DFT results

HgIn$_{4}$P$_{4}$Se (R3m)
functional: GAM
E$_{form}$: -0.07 eV/atom

Ti$_{3}$Nb$_{2}$Pd (P4/mmm)
functional: r²SCAN
E$_{form}$: -0.19 eV/atom

AlNbO$_{4}$ (I4$_{1}$md), +0.75% shear strain between [001] and [100]
functional: HSE12s
lowest optical-branch frequency at the BZ center (negative for an imaginary mode): 96.54 1/cm

Co$_{6}$ZnGaSn$_{4}$ (P6/mmm)
functional: PBEsol
volume: 15.7 Å³/atom

CuHg$_{2}$GaSe$_{3}$S (P1)
functional: vdW-DF-cx
E$_{mix}$ (ref. CuHg$_{2}$GaSe$_{4}$ and CuHg$_{2}$GaS$_{4}$, both I-4): 0.762 meV atom⁻¹

Ba2PdCu (R3m)
functional: LDA
remark: doubtful: it includes the strain energy of another functional's geometry
E$_{form}$: -0.25 eV/atom

Ag$_{2}$CdGeS$_{4}$ (I-42m), +2% uniaxial strain along [100]
functional: r²SCAN
remark: without LO-TO splitting
highest Γ-point phonon frequency: 368 1/cm

Ti$_{2}$Ni (I4/mmm), on the lattice of Ti2Pd
functional: LDA
DOS within ~0.2 eV of E$_{F}$: 0.833 states/eV per atom
average Fermi velocity: 3.142 10⁵ m/s

Ba$_{3}$Lu$_{4}$O$_{9}$ (R32)
functional: PBEsol
conduction-band effective mass: 0.48 mₑ

marcasite FeTe$_{2}$ (Pnnm), at 4.5 GPa
functional: mBEEF
calculated smallest direct gap: 0.900 eV

Li$_{2}$SiSe$_{3}$ (Imm2)
functional: LAK
volume: 23.2 Å³/atom

bcc V, +0.75% uniaxial strain along [111]
functional: BLYP
average Fermi velocity: 3.720 10⁵ m/s
free-carrier plasma energy averaged over all directions: 7.941 eV
ħω_p,ab: 7.933 eV
Drude plasma energy ħω_p along the c axis: 7.956 eV
orientation-averaged ρλ product: 3.511 10⁻¹⁶ Ω m²
ρ$_{0λ}$ within the basal plane: 3.522 10⁻¹⁶ Ω m²
measured: unstrained V (Im-3m): plasma energy 5.2 eV, plasma energy 5.29 eV (from infrared Drude fit, optical), plasma energy 4.9 eV (295 K, Drude fit)

Ca2AgAs (Fm-3m)
functional: PBEsol
volume: 23.2 Å³/atom

RhAuSn$_{2}$ (P-3m1), on the lattice of NiAuSn2
functional: PBEsol
room-temperature resistivity: 9.9 μΩ cm

LuRhF$_{6}$ (R-3)
functional: r²SCAN
remark: doubtful: two programs disagree under PBEsol
conduction-band effective mass: 1.92 mₑ

Cr$_{2}$IrAu$_{5}$ (I4/mmm)
functional: PBEsol+DMFT
largest local d moment surviving at long times in the paramagnet: 4.307 Bohr magnetons
max. instantaneous d moment: 4.398 Bohr magnetons

CaMg$_{5}$Se$_{6}$ (Cm)
functional: r²SCAN+rVV10
remark: doubtful: it includes the strain energy of another functional's geometry
E$_{mix}$ (ref. MgSe and CaSe, both F-43m): 16.13 meV atom⁻¹

AgGaSTe (I2$_{1}$2$_{1}$2$_{1}$), on the lattice of AgInSTe
functional: HSE06
calculated smallest direct gap: 1.156 eV

Ru$_{2}$RhNiAl$_{4}$ (Pmm2)
functional: HSE06
remark: without LO-TO splitting
highest Γ-point phonon frequency: 412 1/cm

ZnTiN2 (I-42d)
functional: PET-MAD-S 1.6 (machine-learned potential)
elastic constant C$_{44}$: 84.95 GPa
ν$_{VRH}$: 0.340
v$_{L}$ (polycrystal): 7.057 km/s
transverse wave speed c$_{T}$ in a polycrystalline solid: 3.476 km/s
Debye temperature derived from elastic moduli: 508.4 K

Ir$_{2}$BiSbP$_{2}$ (P2$_{1}$)
functional: BEEF-vdW
E$_{form}$: -0.40 eV/atom

MoNi$_{2}$ (Fd-3m)
functional: r²SCAN
lowest optical-branch frequency at the BZ center (negative for an imaginary mode): 120.8 1/cm

Sn$_{3}$Ge$_{2}$C (I-4m2), +2% uniaxial strain along [001], other dimensions held
functional: HSE06
calculated band gap E$_{g}$: 0.00 eV

Ca$_{4}$Cd (I4/m)
functional: HSE06
volume: 38.0 Å³/atom